Calculated properties

1. InBi [P4/nmm, no. 129], (001)-plane biaxial strain: +2.4%: PBEsol a-axis lattice constant 5.013 Å, lattice constant c 4.683 Å, crystal density 9.137 g/cm3, mean nearest-neighbor separation 3.149 Å, shortest In–X distance (X in the first shell) 3.149 Å, longest In–neighbour distance in the first coordination sphere 3.741 Å; vs lab value: unstrained InBi (P4/nmm): a = 4.991, c = 4.776 Å (single crystal, single-crystal X-ray diffraction)